Simulation summary

Calculations on 2H beta-gallium monoselenide with PBEsol+D3(BJ) yield a computed band gap of 0.7 eV. When it is measured, the band gap is 2.0 eV.

Calculations on Cr3TiN [R-3m] with LDA yield a magnetic moment of 0.0 μB/atom.